{"formula": "ordered CdS0.25Se0.75", "sg": "P-4m2", "xc": "HSE06 hybrid DFT", "calculated E_g (direct) [eV]": 1.370}
{"formula": "vanadium monosulfide (VS)", "sg": "P-6m2", "xc": "DFT-LDA", "density of electronic states g(E) within roughly 0.2 eV on either side of the Fermi level [states/eV per atom]": 0.703, "avg. Fermi velocity v_F [10⁵ m/s]": 3.683}
{"formula": "Pb2Cd2P3Sb", "sg": "C2", "xc": "DFT-LDA", "heat of formation [eV/atom]": 0.10}
{"formula": "cubic calcium metasilicate perovskite", "sg": "Pm-3m", "case": "+1.5% biaxial strain in the (110) plane", "xc": "B1WC", "remark": "without LO-TO splitting", "ω_max(Γ) [cm-1]": 746}
{"formula": "ZnNaCsS2", "sg": "I-4m2", "xc": "LDA+U", "ε_s": 12.2}
{"formula": "Ge7Si3", "sg": "R3m", "case": "+0.8% biaxial strain in the (11-20) plane", "xc": "GFN1-xTB (tight binding)", "E(ε) − E(0) [meV/atom]": 1.315, "half-trace of the in-plane stress tensor (compression negative) [GPa]": 1.098}
{"formula": "HgCu2Cl2Br2", "sg": "C2", "xc": "Hartree-Fock", "volume per atom [Å³/atom]": 33.2}
{"formula": "ordered SrTe0.25Se0.75", "sg": "R-3m", "xc": "DFT (PBEsol)", "K_0 [GPa]": 43}
{"formula": "Nb3Ge5As", "sg": "C2", "xc": "DFT-LDA", "heat of formation [eV/atom]": -0.44}
{"formula": "InB3N4", "sg": "P-43m", "case": "at 3 GPa", "xc": "DFT (PBEsol)", "lowest zone-centre optic mode frequency (negative when imaginary) [cm-1]": 272.1, "mean κ_lat (T = 300 K) [W m⁻¹ K⁻¹]": 18.72, "Tr(κ_L)/3 at 300 K with zero isotopic mass variance [W m⁻¹ K⁻¹]": 18.91}
{"formula": "ZrYF6", "sg": "Fm-3m", "xc": "DFT (PBEsol)", "volume per atom [Å³/atom]": 19.4}
{"formula": "VNO5", "sg": "P4/nmm", "xc": "PBEsol+U+D3(BJ)-ATM", "remark": "without LO-TO splitting", "ω_max(Γ) [cm-1]": 1029}
{"formula": "ZnLi2AsS4", "sg": "I-42m", "xc": "HSE06 hybrid DFT", "heat of formation [eV/atom]": -0.73}
{"formula": "CrPbF6", "sg": "R-3", "xc": "optB86b-vdW", "magnetic moment [μB per atom]": 0.25}
{"formula": "Au4Rh5", "sg": "I4/mmm", "xc": "DFT (PBEsol)", "volume per atom [Å³/atom]": 15.1}
{"formula": "K6O2Te", "sg": "P-31m", "xc": "DFT (PBEsol)", "remark": "without LO-TO splitting", "ω_max(Γ) [cm-1]": 302}
{"formula": "B4PAs2Sb", "sg": "R3m", "case": "+0.5% biaxial strain in the (11-20) plane", "xc": "SevenNet-l3i5 (machine-learned potential)", "remark": "without LO-TO splitting", "ω_max(Γ) [cm-1]": 720}
{"formula": "In2Zn2FePdTi2", "sg": "P-4m2", "xc": "r²SCAN+rVV10", "remark": "doubtful", "heat of formation [eV/atom]": -0.26}
{"formula": "MgLi2GeTe4", "sg": "I-4", "xc": "DFT-LDA", "volume per atom [Å³/atom]": 29.8}
{"formula": "CuPdSi2", "sg": "P4/mmm", "xc": "MACE-MPA-0 (machine-learned potential)", "volume per atom [Å³/atom]": 13.5}
{"formula": "TiTaCN", "sg": "Pmm2", "xc": "DFT (PBEsol)", "remark": "doubtful", "bulk resistivity at room temperature [micro-ohm cm]": 79.8}
{"formula": "Sn2BaS3", "sg": "P-3m1", "xc": "B3PW91", "calculated E_g (direct) [eV]": 1.492}
{"formula": "Ca3Sr3GeO8", "sg": "C2/m", "case": "+1.5% biaxial strain in the (001) plane", "xc": "r2SCAN meta-GGA", "cell parameter a [angstrom]": 9.847, "unit cell dimension b [angstrom]": 9.866, "lattice parameter c [angstrom]": 6.836, "theoretical density [g/cc]": 4.119, "mean nearest-neighbor separation [angstrom]": 2.228, "minimum first-shell coordination distance d_min of Ca [angstrom]": 2.412}
{"formula": "YHBrI", "sg": "P63mc", "case": "+2% uniaxial strain along [0001]", "xc": "r²SCAN+D3(BJ)", "volume per atom [Å³/atom]": 24.8}
{"formula": "Zn2Mg5O7", "sg": "I4/mmm", "xc": "PET-MAD-S 1.6+D3(BJ) (machine-learned potential)", "K_0 [GPa]": 172}
{"formula": "Lu3MgO", "sg": "Pm-3m", "case": "+3% biaxial strain in the (111) plane, other dimensions held", "xc": "r2SCAN meta-GGA", "mean nearest-neighbor separation [angstrom]": 2.582, "minimum first-shell coordination distance d_min of Lu [angstrom]": 2.391, "longest Lu–X distance (X = first-shell neighbor) [angstrom]": 2.391}
{"formula": "CsCl-type rhodium aluminide", "case": "-1% biaxial strain in the (111) plane", "measured": "unstrained RhAl (CsCl type, Pm-3m): a = 2.986 Å; unstrained RhAl (Pm-3m): density = 8.1 g/cm³ (X-ray)", "xc": "r2SCAN meta-GGA", "cell parameter a [angstrom]": 2.965, "theoretical density [g/cc]": 8.273, "mean nearest-neighbor separation [angstrom]": 2.558, "minimum first-shell coordination distance d_min of Al [angstrom]": 2.558, "longest Al–X distance (X = first-shell neighbor) [angstrom]": 2.598, "(111) out-of-plane strain [%]": 0.739}
{"formula": "Cu3Ni", "sg": "Pmmm", "xc": "DFT-LDA", "density of electronic states g(E) within roughly 0.2 eV on either side of the Fermi level [states/eV per atom]": 0.494, "avg. Fermi velocity v_F [10⁵ m/s]": 4.990}
{"formula": "ZnSnF6", "sg": "R-3", "xc": "DFT (PBEsol)", "lowest zone-centre optic mode frequency (negative when imaginary) [cm-1]": 104.6, "mean electronic dielectric constant ε_∞": 2.397, "polarization-averaged long-wavelength refractive index": 1.548, "birefringence (n_e − n_o)": 0.013}
{"formula": "ZnHgCd2Se2S2", "sg": "Pmm2", "xc": "optB88-vdW", "remark": "doubtful: it includes the strain energy of another functional's geometry", "enthalpy of mixing ΔH_mix from the Pmm2 end members Cd2HgZnSe4 and Cd2HgZnS4 [meV/atom]": 8.350}
{"formula": "copper gallium diselenide (CuGaSe2)", "sg": "I-42m", "measured": "CuGaSe2 (I-42d): band gap = 1.7 eV (experimental value quoted from Samanta)", "xc": "r2SCAN meta-GGA", "calculated band-gap energy [eV]": 1.46}
{"formula": "cobalt aluminide (CoAl)", "sg": "P213", "xc": "DFT-LDA", "volume per atom [Å³/atom]": 11.4}